HSE06 hybrid DFT predicts that a (110)-oriented Nb1 Pd1 Zn2 surface [P4/mmm] (6.1 Å film) has a work function of 4.37 eV.
HSE06 hybrid DFT predicts that P1 Sc1 Zr2 [Cmcm] has a density of states within about 0.4 eV of the Fermi level of 0.630 states/eV per atom.
r²SCAN+rVV10 gives V substituting for Mo in YMoN3 [C2/c] (1 in 8) a net spin moment of the cell of 1 μB and a largest spin moment on one atom of 0.509 μB.
r²SCAN+rVV10+SOC predicts that Hf3ZrC4 [P4/mmm] has a density of states within about 0.4 eV of the Fermi level of 0.125 states/eV per atom.
TM gives the (100) surface plane of GaTaO₄ (gallium tantalate) [Pna2₁] (8.4 Å film) a calculated band gap of 2.67 eV. In experiments on bulk GaTaO4 (P2/c), the band gap is 4.61 eV (powder, diffuse reflectance).
DFT-LDA gives CoO [P63mc] (remark: not the ground state) a net magnetic moment of 0.48 μB/atom.
v2-sregTM gives a sheet of Hf2 S7 Se1 Zr2 [Cm] (2 layers) a calculated smallest direct gap of 1.106 eV.
DFT (PBEsol) gives ordered Mg₀.₈Zn₀.₂Se [R3m] a volume of 25.4 Å³/atom.
DFT (PBEsol) predicts that the (100) surface of Yb3Co [Pnma] (7.1 Å film) has a surface energy of 0.83 J/m2.
r²SCAN+SOC predicts that a neutral missing gold atom (next to 7 Au, 3 In and 2 Pd) in Au4 In1 Pd1 [C2/m] (36-atom cell) has a density of states within about 0.4 eV of the Fermi level of 0.317 states/eV per atom.
sX-LDA gives a (110)-oriented rock-salt lithium iodide surface (8.4 Å film) an electron affinity of 2.39 eV. In experiments on LiI (Fm-3m), the electron affinity is 1.4 eV.
r2SCAN meta-GGA gives chalcopyrite zinc germanium arsenide [I4̄2d] a lattice constant a of 5.674 Å and a lattice constant c of 11.21 Å. Experiment gives it a = 5.67, c = 11.15 Å.
PBEsol+DMFT predicts that Al1 Ir1 Ni1 Y2 [Imm2] has a calculated band gap of 0.00 eV.
DFT (PBEsol) gives Rb2CaZn2SeS3 [Cm] a calculated band gap of 2.25 eV.
MACE-MPA-0+D3(BJ) (machine-learned potential) gives a gold substitutional on silicon in wurtz-stannite Cu₂CdSiS₄ (1 in 4) a substitution energy of 3.34 eV.
HSE06 hybrid DFT predicts that Ge8 S3 Se4 Te1 [Cm] has a calculated widest gap near the Fermi level of 0.372 eV and a calculated gap between filled and empty levels of 0.372 eV.
SCAN+rVV10 gives a neutral H interstitial in Y3PtAu2In3 [P31m] (27-atom cell, from the pure elements) (remark: doubtful: it includes the strain energy of another functional's geometry) a formation energy of -0.31 eV.
DFT (PBEsol) predicts that neutral silicon on the germanium site in Ge1 Si3 Ta1 W1 [P4mm] (24-atom cell, from the pure elements) has a formation energy of -0.55 eV.
HISS gives Cu1 Np1 O1 P1 [P4/nmm] a density of states within about 0.2 eV of the Fermi level of 0.036 states/eV per atom, a spin polarisation near the Fermi level of 65.61 % and a largest spin moment on one atom of 2.660 μB.
r²SCAN+rVV10 predicts that Cu substituting for Ge in alpha-GeSe [Pnma] (1 in 16) has a lattice constant a of 11.03 Å, a lattice constant b of 3.786 Å, a lattice constant c of 4.549 Å, a mean distance from the doped site to its 3 nearest neighbours of 2.318 Å and a change in volume per atom of -0.181 %.
r2SCAN meta-GGA gives a neutral silver self-interstitial in Ag1 La5 Mg4 [P4/mmm] (40-atom cell) a density of states within about 0.4 eV of the Fermi level of 0.949 states/eV per atom.
r²SCAN+D3(BJ) predicts that a sheet of kermesite (antimony oxysulfide) (1 layer) has a cleavage energy of 0.40 J/m2.
r²SCAN+D3(BJ) predicts that O6 Ru1 Sc1 Sr2 [R3̄] (remark: not the ground state) has a largest spin moment on one atom of 1.765 μB. In the lab, O6 Ru1 Sc1 Sr2 (P21/c) shows an ordered moment of 1.97 μB (for Ru, 3 K, neutron powder diffraction).
HSE06 hybrid DFT predicts that Fe substituting for Ti in Hf3Zr2Ti2N7 [C2/m] (25% Fe) has a density of states within about 0.4 eV of the Fermi level of 0.246 states/eV per atom, a spin polarisation near the Fermi level of -3.49 %, a net spin moment of the cell of 4.049 μB and a largest spin moment on one atom of 3.430 μB.
HSE06 hybrid DFT gives Dy1 Fe4 Si2 [P4₂/mnm] a calculated band gap of 0.00 eV.
r2SCAN meta-GGA gives a (101)-oriented B1 Ni2 Rh4 Ti2 surface [I4/mmm] (4.4 Å film) a surface energy of 2.32 J/m2.
HISS gives AgBi2SbTe4 [I4/mmm] (remark: doubtful: the cell and its end members may not have kept one structure) an energy of mixing from AgSb3Te4 and AgBi3Te4 in the I4/mmm structure of 6.069 meV/atom.
HSE06 hybrid DFT gives neutral arsenic on the phosphorus site in As3 La8 N1 P3 [R3̄m] (30-atom cell) a density of states within about 0.4 eV of the Fermi level of 0.489 states/eV per atom.
DFT (PBEsol) gives an indium substitutional on tin in Rh6 Sb1 Sn1 [Fm3̄m] (1 in 4) a substitution energy of 0.67 eV.
HSE06 hybrid DFT gives neutral nitrogen in an interstitial position in C3 Nb2 Y2 [P1̄] (35-atom cell, from the pure elements) (remark: doubtful: it includes the strain energy of another functional's geometry) a formation energy of -2.29 eV.
DFT (PBEsol) gives Ag6 Mg5 Y1 [P2/m] a formation energy of -0.25 eV/atom.
DFT-LDA gives the (010) surface of RhAsS [Pca21] (11.5 Å film) (remark: doubtful: it includes the strain energy of another functional's geometry) a surface energy of 1.71 J/m2.